First-principles data

orthorhombic Sn3HfO8 (space group C222) by HSE06 hybrid DFT => computed smallest direct gap 4.340 eV, shear modulus (Hill average) 54.45 GPa, Young's modulus (Hill average) 148.2 GPa, Poisson's ratio (Hill average) 0.361, longitudinal speed of sound in a polycrystal 6.115 km/s, transverse speed of sound in a polycrystal 2.852 km/s
Rb2PbCl4 (space group C2/m) by RS-DDH => computed smallest direct gap 5.702 eV
tetragonal Ba2HfGeO6 (space group P4/mmm) by r2SCAN meta-GGA => onset of strong absorption (10 per μm) 4.770 eV, reflectance at 589 nm 13.22 %, refractive index at 589 nm 2.143, extinction coefficient at 589 nm 0.000, refractive index at 193 nm 2.699, extinction coefficient at 193 nm 0.920
monoclinic C4H2N2Te4 (space group P2_1/c), P = 4.5 GPa by HSE06 hybrid DFT => computed band gap 0.0 eV
monoclinic BaSCl (space group C2/m) by r2SCAN meta-GGA (remark: doubtful: two programs disagree under PBEsol) => hole mass (harmonic mean over directions) 3.597 m_e
rock-salt HgS (space group Fm-3m) by DFT-LDA => volume 20 Å³/atom; vs expt.: HgS (F-43m): volume 25.05 Å³/atom (diffraction)
monoclinic Ba2SrO3 (space group C2/m), atomic ordering with C2 symmetry by AK13 (remark: doubtful) => mean electron mass 0.64 m_e
rhombohedral Mg2Cd2ZnS5 (space group R3m) by GGA-PBEsol => computed smallest direct gap 1.202 eV
tetragonal SrWNiAs2 (space group I-4m2) by HSE06 hybrid DFT (remark: doubtful: it includes the strain energy of another functional's geometry) => energy of formation -0.5 eV/atom
Ba6SiGeO2 (space group P4/mmm) by SevenNet-l3i5 (machine-learned potential) => elastic constant C44 14.65 GPa, Poisson's ratio (Hill average) 0.319, longitudinal speed of sound in a polycrystal 3.496 km/s, transverse speed of sound in a polycrystal 1.802 km/s, elastic Debye temperature 188.5 K
CoNi3Au2Sn8 (space group Pm), on the lattice of CoPd3Au2Sn8 by r2SCAN+rVV10 => density of states within about 0.4 eV of the Fermi level 0.419 states/eV per atom
tetragonal BaRuGa6 (space group P4/mmm) by MS2 => density of states within about 0.2 eV of the Fermi level 0.438 states/eV per atom